Ba2Cu3AgO4 in C2/m, at 4.5 GPa | PET-OMat-S (machine-learned potential) (remark: without LO-TO splitting) | maximum zone-center phonon frequency (no LO-TO splitting) 627 cm^-1
zinc thallium chloride ZnTl$_{2}$Cl$_{2}$ in I4/mmm, cell parameters taken from HgTl$_{2}$Cl$_{2}$ | DFT (PBEsol) (remark: without LO-TO splitting) | maximum zone-center phonon frequency (no LO-TO splitting) 146 cm^-1
ordered Hg$_{0.75}$Zn$_{0.25}$S$_{0.25}$Te$_{0.75}$ in R3m | DFT (r2SCAN) (remark: without LO-TO splitting) | maximum zone-center phonon frequency (no LO-TO splitting) 269 cm^-1
tantalum oxide Ta$_{2}$O$_{5}$ in C2/m | DFT (PBEsol) (remark: without LO-TO splitting) | maximum zone-center phonon frequency (no LO-TO splitting) 984 cm^-1
1T-MnO$_{2}$ | BEEF-vdW (remark: without LO-TO splitting) | maximum zone-center phonon frequency (no LO-TO splitting) 567 cm^-1; vs expt.: MnO2 (lambda, delithiated spinel, Fd-3m): highest zone-centre phonon 640 cm⁻¹ (powder, ex situ Raman mapping)
platinum silicide Pt$_{2}$Si in I4/mmm | hybrid DFT (HSE06) (remark: without LO-TO splitting) | maximum zone-center phonon frequency (no LO-TO splitting) 333 cm^-1
cesium tantalum sulfide Cs$_{3}$TaS$_{4}$ in I$\bar{4}$3m, cell parameters taken from Tl$_{3}$TaS$_{4}$ | DFT (PBEsol) (remark: without LO-TO splitting) | maximum zone-center phonon frequency (no LO-TO splitting) 425 cm^-1
aluminum vanadium oxide AlVO$_{4}$ in Cmcm | DFT (LDA) (remark: without LO-TO splitting) | maximum zone-center phonon frequency (no LO-TO splitting) 995 cm^-1
Al$_{3}$NP$_{2}$ in P$\bar{4}$m2, uniaxial [001] strain of +1.5% | DFT (r2SCAN) (remark: without LO-TO splitting) | maximum zone-center phonon frequency (no LO-TO splitting) 607 cm^-1
Ag$_{2}$CdSnSTe$_{3}$ in Cm, -3% strain along the [010] axis, no transverse cell relaxation | DFT (PBEsol) (remark: without LO-TO splitting) | maximum zone-center phonon frequency (no LO-TO splitting) 298 cm^-1
PtAuAg$_{2}$ intermetallic in P4mm | DFT (PBEsol) (remark: without LO-TO splitting) | maximum zone-center phonon frequency (no LO-TO splitting) 182 cm^-1
AcCuTeO$_{6}$ in P312, [11$\bar{2}$0], [0001] shear strain component = +2.4% | hybrid DFT (HSE06) (remark: without LO-TO splitting) | maximum zone-center phonon frequency (no LO-TO splitting) 733 cm^-1